Simulation summary

* LiIn (Pm-3m): r2SCAN (remark: doubtful) mean density of states in a window of roughly ±0.2 eV centred on E_F 0.284 states/eV per atom, average v_F 12.86 10⁵ m/s
* CuInO2 (P4mm): SevenNet-l3i5 (machine-learned potential) average volume per atom 14 Å3/atom; vs measured: CuInO2 (R-3m): volume 13.60 Å³/atom (diffraction)
* PbGeSi₁₄ (P-42m): rSCAN (remark: doubtful: the gap is so narrow that the bands may be inverted) electron effective mass m* 0.21 m0
* SrZn₂Ge₂ (I4/mmm): BLYP mean density of states in a window of roughly ±0.2 eV centred on E_F 0.257 states/eV per atom
* hexagonal close-packed Ni, uniaxial [1-100] strain of -0.8%: LDA net magnetization 0.6 μB per atom; vs measured: unstrained Ni (fcc, Fm-3m): saturation moment per atom 0.616 μB (ground state, T = 0)
* ilmenite-type MgSnO₃ (R-3): r2SCAN static dielectric constant κ 10; vs measured: MgSnO3 (phase not stated): static permittivity 33 (ceramic, 293 K, at 1 MHz)
* TaSbO₅ (Pm), uniaxial [010] strain of +1.2%: PBE a-axis lattice constant 3.890 angstrom, unit-cell edge length b 3.909 angstrom, c 6.853 angstrom, density ρ 6.359 g/cm³, ⟨d_NN⟩ 1.951 angstrom, shortest Sb–neighbor distance in the first coordination shell 1.956 angstrom
* MoSTe (R3m), (0001)-plane biaxial strain: +3%: PBE+rVV10L strain energy 21.99 meV/atom, mean in-plane stress (negative in compression) 5.316 GPa
* PtPdSi₂ (Pmn2₁): AM05 calculated VBM–CBM gap 0.0 eV
* Ti₂Ta₂NbVC₆ (Amm2), uniaxial [001] strain of -1.5%: r2SCAN mean density of states in a window of roughly ±0.4 eV centred on E_F 0.377 states/eV per atom, strain energy 4.394 meV/atom, axial stress under uniaxial loading (tensile positive) -8.996 GPa
* ordered In₀.₅Ga₀.₅Sb (P3m1): LDA (remark: without LO-TO splitting) ω_max(Γ) 215 1/cm
* NbW₂MoS₈ (Pmm2): GFN1-xTB (tight binding) mean density of states in a window of roughly ±0.4 eV centred on E_F 0.297 states/eV per atom
* Cs2PbSiO4 (P-3m1): PBEsol calculated VBM–CBM gap 0.0 eV
* ordered Hf₀.₇₅Zr₀.₂₅Se₂ (C2/m), (100)-plane biaxial strain: -2%: r²SCAN+D3(BJ) calculated VBM–CBM gap 0.4 eV
* MnFe₇B₄ (Cmm2): revTPSS net magnetization 1.2 μB per atom
* RuSi (Pnma): PBE average volume per atom 14 Å3/atom
* Ba₂SrTi₃O₉ (Cmmm), -3.6% strain along [010], no Poisson relaxation: rigid-ion Morse (force field) strain energy 17.19 meV/atom, axial stress under uniaxial loading (tensile positive) -12.70 GPa
* PdFe₂ (P-3m1): PET-OMat-S (machine-learned potential) min. optical phonon freq. at Γ (imag. as negative) -34.55 1/cm
* PbBi2Se4, sheet, +2% uniaxial strain in its plane, at right angles to a shortest lattice vector: PET-OMAD-S (machine-learned potential) strain energy 1.598 meV/atom, uniaxial membrane stress (negative in compression) 1.207 N/m
* Pb₂SnI₆ (P-3m1), +3% equibiaxial strain in (0001), other strain components zero: LDA calculated minimum direct band gap 1.839 eV
* HfWO4 (I-4m2), on the lattice of HfTiO4: PBEsol mean density of states in a window of roughly ±0.2 eV centred on E_F 0.515 states/eV per atom
* Pd2SeTe, sheet, on the lattice of Ni2SeTe: r2SCAN (remark: doubtful) work function φ 5.2 eV
* tetragonal BaTiO₃: PBE min. optical phonon freq. at Γ (imag. as negative) -132.8 1/cm
* orthorhombic GeS (Pnma), +2% uniaxial strain along [001]: rev-vdW-DF2 calculated VBM–CBM gap 1.2 eV; vs measured: unstrained GeS (orthorhombic, Pnma): band gap 1.8 eV